Computed values

Compound  Symmetry  Case  Method  Atomic volume [A^3/atom]  experimental value
MgCu  P6₃/mmc  -  DFT-r2SCAN  15.4  -
RbAlSi  Pnma  no spin  r2SCAN+rVV10  31.0  -
CaSb  P6̄2m  -  DFT-r2SCAN  32.6  -
YV₃₁C₃₁H  C2/m  -  DFT-r2SCAN  9.1  -
Ba₅Bi₃  P6₃/mcm  -  r2SCAN+rVV10  44.1  -
Rb2MgSnO4  I-4  -  DFT-r2SCAN  18.2  -
Li₂RhSb  F4̄3m  -  r2SCAN+rVV10  14.9  -
U₄Zr₅C₉  P3̄m1  -  DFT-r2SCAN  14.2  -
Mo₄Sb₂O₁₇  P1̄  -  DFT-r2SCAN  12.3  -
SnP₂O₇  P2₁2₁2₁  -  r2SCAN+rVV10  13.5  SnP2O7 (Pa-3): volume 14.04 Å³/atom (diffraction)
(NH₄)₄KMgZn₆In₂F₂₁  C2  -  DFT-r2SCAN  9.4  -
BiGaSe₃  Ama2  -  r2SCAN+rVV10  29.0  -
Li₂GdAlNb₂₀O₃₂  P1  -  DFT-r2SCAN  13.2  -
Mg₃Be₁₂Al₂N₁₂  P3̄1m  -  DFT-r2SCAN  7.4  -
Cu₂PtAl  I4̄m2  -  r2SCAN+rVV10  12.9  -
KAlTe₂  I4/mcm  -  r2SCAN+rVV10  31.7  -
Pb₅Zr₁₂N₈  P6̄m2  -  DFT-r2SCAN  16.6  -
HgHfN₂  R3̄m  -  r2SCAN+rVV10  14.8  -
WTeO₅  P2₁  -  r2SCAN+rVV10  14.4  -
YZrPt₂  Amm2  -  DFT-r2SCAN  20.4  -
Mg2Cu3Ga  P4132  -  DFT-r2SCAN  14.5  -
HfZrN₂  P6₃/mmc  -  DFT-r2SCAN  11.8  -
LaPd₂Pb  Pmma  -  DFT-r2SCAN  23.1  -
CaNi  Cmcm  -  DFT-r2SCAN  21.8  -